DFT results

Q: What does r²SCAN give for CdPb3S2Se2 (space group #139)?
A: The V/N is 27 Å3/atom.

Task: estimate the PBE result for Ni2GeSi (space group #4).
Answer: unit cell dimension a 4.655 Å, lattice parameter b 4.546 Å, unit cell dimension c 4.708 Å, ρ_calc 7.275 g/cm3, average nearest-neighbor distance 2.376 Å and angle between the a and c axes of the conventional cell 92.07 °

Task: estimate the PBE+D3(BJ) result for Ta substituting for W in WVS4 (space group P-6m2) (1 in 4).
Answer: unit cell dimension a 3.171 Å, unit cell dimension c 11.81 Å, average distance from the impurity site to the 6 nearest atoms 2.435 Å and relative change in volume per atom 1.173 %

Task: estimate the PBE+D3(BJ) result for TiSnS4 (space group P2/m).
Answer: V/N 20 Å3/atom

Task: estimate the PBEsol result for ScIn2Cu3O6 (space group #12).
Answer: V/N 13 Å3/atom

Q: What does HSE06@PBE give for a wurtzite InP(11-20) slab (4.2 Å thick layer)?
A: The electron affinity (EA) is 3.3 eV.
Experimentally, InP (F-43m) has an electron affinity of 4.35 eV.

Q: What does PBE give for Cd2SnO4 (space group Pbam)?
A: The unit cell dimension a is 5.632 Å, the lattice parameter b is 10.10 Å, the unit cell dimension c is 3.233 Å, the ρ_calc is 7.356 g/cm3, the average nearest-neighbor distance is 2.152 Å and the smallest interatomic separation is 2.078 Å.
In experiments on Cd2SnO4 (Pbam), a = 5.546, b = 9.888, c = 3.193 Å (diffraction, on the paper's own axes).

Task: estimate the PBEsol result for MgZn4S5 (space group #160).
Answer: formation enthalpy -0.9 eV/atom

Q: What does LDA give for NaLi3F4 (space group Pm-3m)?
A: The average electronic part of the relative permittivity is 2.017, the directionally averaged long-wavelength refractive index is 1.420 and the linear birefringence (e-ray index minus o-ray index) is 0.000.

Q: What does PBEsol give for a neutral P vacancy in B2NP (space group P3m1) (36-atom cell)?
A: The net spin magnetisation per cell is 1 μB and the maximum local spin moment is 0.135 μB.

Task: estimate the PBEsol result for the point defect V_N^{0} (next to 6 Ti) in ZrTi3N4 (space group #221) (32-atom simulation cell).
Answer: density of states N(E) averaged over approximately E_F ± 0.4 eV 0.394 states/eV per atom

Q: What does LDA give for a delta-TiH2(111) slab (23.0 Å thick layer) (remark: doubtful: it includes the strain energy of another functional's geometry)?
A: The γ_surf is 1.8 J/m^2.

Q: What does TPSS give for a neutral Si-on-Sc antisite in thortveitite (Sc2Si2O7) (space group C2/m) (33-atom cell)?
A: The theoretical widest DOS gap near the Fermi level E_F is 4.521 eV and the theoretical HOMO-LUMO gap is 0.000 eV.

Q: What does PBEsol give for Zn4ZrSb2As2 (space group #123)?
A: The unit cell dimension a is 3.936 Å and the unit cell dimension c is 12.66 Å.

Q: What does PBEsol give for the point defect Ni_Si in CeRu2Si2 (space group #139) (10% Ni substitution)?
A: The density of states N(E) averaged over approximately E_F ± 0.4 eV is 1.419 states/eV per atom, the net spin magnetisation per cell is 0.000 μB and the maximum local spin moment is 0.000 μB.

Q: What does MACE-MPA-0 (machine-learned potential) give for a ZrTiO4(100) slab (space group #12) (6.1 Å thick layer)?
A: The γ_surf is 0.5 J/m^2.

Task: estimate the PBE+D3(BJ) result for the point defect S_i^{0} in Sn2Pt2S7Se (space group #156) (36 atoms per supercell, pure elements as reference).
Answer: E_form 0.9 eV

Task: estimate the PBEsol result for Al7Te10 (space group #155).
Answer: formation enthalpy -0.4 eV/atom

Task: estimate the GFN1-xTB (tight binding) result for TaW3S4Se4 (space group #156).
Answer: density of states N(E) averaged over approximately E_F ± 0.4 eV 0.299 states/eV per atom

Q: What does r²SCAN+D3(BJ) give for PdNb2S6 (space group #12)?
A: The density of states N(E) averaged over approximately E_F ± 0.2 eV is 0.135 states/eV per atom.

Task: estimate the PBE result for a neutral Mg-on-Li antisite in LiMg2Pt (space group R-3m) (under +2% of biaxial strain in the (111) plane, 32-atom cell).
Answer: average outward breathing displacement of the defect's nearest neighbours 0.071 Å and max. displacement of host atoms 0.079 Å

Task: estimate the LAK result for the point defect V_Pb^{0} (next to 3 Ge and 1 Si) in PbSiGe2 (space group #156) (32-atom simulation cell) (remark: doubtful).
Answer: density of states N(E) averaged over approximately E_F ± 0.4 eV 0.236 states/eV per atom

Q: What does PBE give for a free-standing 2D crystal of TiCl3?
A: The maximum local spin moment is 0.776 μB.

Q: What does r²SCAN give for the point defect Zr_Hf in HfTa2C3 (space group #139) (11.1% Zr substitution)?
A: The density of states N(E) averaged over approximately E_F ± 0.4 eV is 0.284 states/eV per atom.

Task: estimate the PBE result for the point defect Ni_Co in Fe7Co (space group #229) (substituted fraction x = 1/4).
Answer: unit cell dimension a 5.697 Å, average distance from the impurity site to the 8 nearest atoms 2.483 Å and relative change in volume per atom 0.468 %

Task: estimate the PW91 result for a beta-Ge3N4(0001) slab (space group #176) (7.7 Å thick layer).
Answer: theoretical direct band gap 0.720 eV

Task: estimate the PBE+D3(BJ) result for ZrVS2Se2 (space group Pm).
Answer: density of states N(E) averaged over approximately E_F ± 0.2 eV 0.482 states/eV per atom, spin polarization ratio near the Fermi energy 73.19 % and maximum local spin moment 1.101 μB

Task: estimate the PBEsol result for an anatase TiO2(110) slab (4.0 Å thick layer).
Answer: ionisation energy 6.0 eV
In the lab, TiO2 (anatase, I41/amd) shows an ionisation energy of 7.3 eV (valence band maximum relative to vacuum).

Q: What does PBEsol give for a CrFeAs2(010) slab (space group #26) (6.0 Å thick layer)?
A: The average nearest-neighbor distance is 2.295 Å, the height difference between the highest and lowest nuclei in the film is 4.620 Å and the smallest interatomic separation is 2.245 Å.

Task: estimate the PBE result for SiGeO4 (space group #113).
Answer: V/N 9 Å3/atom

Q: What does PBE give for a neutral Al-on-Y antisite in Y2Ni8GaAl (space group Cmmm) (36-atom cell)?
A: The density of states N(E) averaged over approximately E_F ± 0.4 eV is 0.689 states/eV per atom.

Task: estimate the HSE03 result for Ba2HfPbO6 (space group #123).
Answer: theoretical electronic band gap 1.0 eV